Calculated properties

* MoCs2I6 (P-3m1): PET-OMat-S (machine-learned potential) volume 46 Å³/atom
* AuAgLi2P4 (P1), 2 + 2 superlattice: r²SCAN (remark: doubtful: it includes the strain energy of another functional's geometry) formation energy -0.3 eV/atom
* wurtzite GaAs: r2SCAN+rVV10 hole mass (harmonic mean over directions) 0.149 m_e [lab value: GaAs (zincblende, F-43m): hole mass = 0.45 m_e]
* Al3RuLa (Pm-3m): GGA-PBEsol volume 21 Å³/atom
* BSe, two-dimensional (2D) nanosheet, two layers, turned 180°, Se over B: LDA ionization potential 5.6 eV
* Cu2MgSr (P4/mmm): revTPSS calculated band gap 0.0 eV
* GaIr2Ge (P21/c), 2 + 2 superlattice: PET-OMat-S (machine-learned potential) volume 16 Å³/atom
* GaMgTi (P63/mmc): LDA volume 16 Å³/atom
* TaLuN2 (P63/mmc): MACE-MPA-0 (machine-learned potential) formation energy -1.6 eV/atom
* AlNiMg2 (P63/mmc): LDA density of states within about 0.4 eV of the Fermi level 0.360 states/eV per atom
* fcc Co: HSEsol density of states within about 0.4 eV of the Fermi level 0.408 states/eV per atom, spin polarisation near the Fermi level -53.92 %, largest spin moment on one atom 1.836 μB [lab value: Co (cubic close-packed (fcc), nanocrystalline, Fm-3m): ordered moment = 1.8 μB (film, 21.6 nm, for Co, 300 K, SQUID magnetometry)]
* ZnMg3S4 (P-43m): r²SCAN median energy of the optical transitions 7.487 eV